Computed values

FeCo$_{3}$ (space group P4/mmm)
functional: PBE
remark: not the ground state
density of states within about 0.4 eV of the Fermi level: 1.573 states/eV per atom
spin polarisation near the Fermi level: -22.19 %
largest spin moment on one atom: 2.650 μB

γ-Fe2SiO4 (space group Fd-3m)
functional: PBEsol
density of states within about 0.4 eV of the Fermi level: 0.407 states/eV per atom
spin polarisation near the Fermi level: -99.52 %
largest spin moment on one atom: 3.564 μB
experimental value: Fe2SiO4 (olivine, Pnma): ordered moment = 4.27 μB (for Fe, 40 K, neutron powder diffraction)

NbTaCN (space group R$\bar{3}$m), R$\bar{3}$m atomic arrangement with 38% mixed pairs
functional: PBEsol
density of states within about 0.4 eV of the Fermi level: 0.312 states/eV per atom
energy relative to the R-3m order with 25% unlike pairs: -2.616 meV/atom

cubic perovskite SrFeO3 (space group Pm-3m), spins alternating (111) planes
functional: PBE
density of states within about 0.4 eV of the Fermi level: 0.318 states/eV per atom
largest spin moment on one atom: 2.791 μB
experimental value: SrFeO3 (cubic perovskite, Pm-3m): ordered moment = 2.7 μB (for Fe, spiral order, near-stoichiometric oxygen)

MnRuCo2Pt2Ni2 (space group P4/mmm)
functional: PBE
density of states within about 0.4 eV of the Fermi level: 1.105 states/eV per atom
spin polarisation near the Fermi level: -7.51 %
largest spin moment on one atom: 3.338 μB

W$_{3}$NbSSe$_{7}$ (space group P3m1)
functional: PBE
remark: doubtful
density of states within about 0.4 eV of the Fermi level: 0.211 states/eV per atom

Ga3N2P (space group P3m1)
functional: PBE
density of states within about 0.4 eV of the Fermi level: 0.055 states/eV per atom

PdTeSe (space group P2$_{1}$/c), ε_[001] = +0.8%, uniaxial
functional: PBE
density of states within about 0.4 eV of the Fermi level: 0.570 states/eV per atom
energy relative to the unstrained cell: 0.120 meV/atom
uniaxial stress, positive in tension: 0.243 GPa

W$_{3}$K$_{2}$O$_{9}$ (space group P$\bar{3}$m1), ε_[11$\bar{2}$0] = -0.5%, uniaxial
functional: PBEsol
density of states within about 0.4 eV of the Fermi level: 0.164 states/eV per atom
energy relative to the unstrained cell: 0.321 meV/atom
uniaxial stress, positive in tension: -1.452 GPa

WHfGeSiO$_{8}$ (space group P$\bar{1}$)
functional: LDA
remark: doubtful
density of states within about 0.4 eV of the Fermi level: 0.223 states/eV per atom

manganese (Mn) (space group I$\bar{4}$3m)
functional: LDA
density of states within about 0.4 eV of the Fermi level: 1.354 states/eV per atom
spin polarisation near the Fermi level: 4.35 %
largest spin moment on one atom: 2.751 μB
experimental value: ordered moment = 0.5 μB (α (A12), for Mn, 24g2 site)

W2Ta2STe7 (space group Cm)
functional: rev-vdW-DF2
remark: doubtful
density of states within about 0.4 eV of the Fermi level: 0.510 states/eV per atom

T′-PdLa$_{2}$O$_{4}$ (space group I4/mmm)
functional: vdW-DF-cx
remark: doubtful
density of states within about 0.4 eV of the Fermi level: 0.205 states/eV per atom

Si$_{6}$C$_{5}$Ge (space group P3m1)
functional: LDA
remark: doubtful
density of states within about 0.4 eV of the Fermi level: 0.150 states/eV per atom

VTiHf$_{2}$O$_{8}$ (space group P2)
functional: WC
remark: doubtful
density of states within about 0.4 eV of the Fermi level: 0.270 states/eV per atom
spin polarisation near the Fermi level: 98.93 %

Pt$_{3}$TiSSe$_{7}$ (space group P3m1)
functional: PBE+D3(BJ)
density of states within about 0.4 eV of the Fermi level: 0.294 states/eV per atom
spin polarisation near the Fermi level: 10.42 %
largest spin moment on one atom: 0.122 μB

Au10InBi (space group C2), -1% biaxial strain in the (100) plane
functional: PBE
density of states within about 0.4 eV of the Fermi level: 0.290 states/eV per atom
energy relative to the unstrained cell: 1.749 meV/atom
mean in-plane stress, positive in tension: -1.548 GPa

PbMo$_{6}$S$_{8}$ Chevrel phase, -1.5% (0001) biaxial strain
functional: PBEsol
remark: doubtful
density of states within about 0.4 eV of the Fermi level: 0.452 states/eV per atom

ZrHf$_{5}$N$_{6}$ (space group P$\bar{6}$m2), -3% biaxial strain parallel to (0001), zero out-of-plane strain
functional: r²SCAN
density of states within about 0.4 eV of the Fermi level: 0.246 states/eV per atom
mean in-plane stress, positive in tension: -24.39 GPa

titanium nitride (TiN) (space group P6$_{3}$/mmc)
functional: LDA
density of states within about 0.4 eV of the Fermi level: 0.475 states/eV per atom

sigma-phase AlTa$_{2}$
functional: PBEsol
density of states within about 0.4 eV of the Fermi level: 0.627 states/eV per atom

ordered SnS$_{0.75}$SeTe$_{0.25}$ (space group P3m1), ε_[0001] = +1.5%, uniaxial
functional: rev-vdW-DF2
density of states within about 0.4 eV of the Fermi level: 0.191 states/eV per atom
energy relative to the unstrained cell: 0.416 meV/atom
uniaxial stress, positive in tension: 0.363 GPa

Al$_{8}$Mn$_{4}$Lu (space group I4/mmm)
functional: PBE
density of states within about 0.4 eV of the Fermi level: 0.642 states/eV per atom

Ba3TaTi2O9 (space group Cmmm)
functional: WC
density of states within about 0.4 eV of the Fermi level: 0.187 states/eV per atom